compound	symmetry	case	lab value	functional	cell volume per atom [Å3/atom]
ordered Hf₀.₅Ti₀.₅WO₄	Cmm2	(001) plane strained biaxially by +1.5%	-	PBE	11.8
NaCl-type CdSe	-	-	CdSe (P63mc): volume 28.05 Å³/atom (diffraction)	PW91	23.6
Te	Pm-3m	-	Te (P3121): volume 33.94 Å³/atom (diffraction)	PBE	32.5
BP	R-3m	-	BP (F-43m): volume 11.68 Å³/atom (diffraction)	PBE	11.8
ordered Y₃In₀.₅Al₀.₅N₄	C2/m	-	-	LDA	13.1
zinc-blende InP	F-43m	-1.5% uniaxial strain along [110]	unstrained InP (F-43m): volume 25.41 Å³/atom (diffraction)	Vashishta (force field)	25.1
C15 HfV2	Fd-3m	-	volume 16.80 Å³/atom (diffraction)	PET-OMat-S (machine-learned potential)	16.3
LiCa₂ReO₆	Fm-3m	-	-	MACE-MPA-0 (machine-learned potential)	11.6
Sn₃N₄	I-43d	-	-	SevenNet-0+D3(BJ) (machine-learned potential)	15.1
Mn₃FeNi₄	Cmmm	-	-	PBE	12.2
ScInGaN₃	I4mm	-	-	SevenNet-l3i5 (machine-learned potential)	11.6
Co₅Ni₂SiGe₃	P-6m2	-	-	PBEsol	11.6
GaAlN2	P3m1	-	-	MACE-MPA-0 (machine-learned potential)	11.2
BiNbTe₄	P2₁/m	at p = 1 GPa	-	rev-vdW-DF2	30.4
ordered Sc₀.₈In₀.₂N	Immm	-	-	PBEsol	11.4
MoTi₃Si₂Ge₂	Pmm2	-	-	PBEsol	15.0
ordered RuGe₀.₇₅Si₀.₂₅	R3	(0001) plane strained biaxially by -1%	-	PET-OMat-S+D3(BJ) (machine-learned potential)	13.6
La2AgPbSb4	P-4m2	-	-	PBE	29.2
InB₂N₂Sb	P3m1	at p = 3 GPa	-	r2SCAN+D3(BJ)	11.7
ordered Hf₀.₅Ti₀.₅N	Pmmn	-	-	PBE	10.7
monoclinic ZrO2	P21/c	-1% uniaxial strain along [001]	unstrained ZrO2 (P21/c): volume 11.72 Å³/atom (diffraction)	PBEsol	11.6
Ga₂Al₂GeO₈	C2/m	uniaxial strain ε = -0.5% along [010]	-	PBEsol	10.3
Fe4B6O15	R3	-	-	PBE+U	11.5
HfZrCN	P4/mmm	-	-	PBEsol	12.0
Cu4GaAl7	R3m	-	-	MACE-MPA-0 (machine-learned potential)	16.2
ordered Hg₀.₅Mg₀.₅Se	P6₃mc	-	-	SevenNet-l3i5 (machine-learned potential)	29.1
TiTa₃Co₈	P-4m2	(001) plane strained biaxially by -1%	-	EAM (force field)	12.9
W₂MoO₉	P-3m1	-	-	LDA	13.5
LiMgAs	F-43m	-	-	PBE+D2	19.2
AuAlTe₂	P3m1	(0001) plane strained biaxially by -1.2%	-	optB88-vdW	32.3
CuAu-ordered GaP₀.₅As₀.₅	P-4m2	-	-	PET-OMAD-S (machine-learned potential)	21.4
Zr₂Co₂₁C₆	Fm-3m	-	-	PBE	9.8